Computed values

RuLuBa2O6 [Fm-3m], initial symmetry R-3 by SOGGA (remark: not the ground state) => cell volume per atom 13.9 A^3/atom; vs lab value: volume 14.15 Å³/atom (diffraction)